How well do first-principles methods describe Y3Co8Sn4 (P63mc)?

Net moment: calculated: GGA-PBE 0.491 μB/atom; r²SCAN 0 μB/atom | expt.: 0.1693 μB (saturation moment per atom, polycrystal, 2 K, isothermal magnetisation)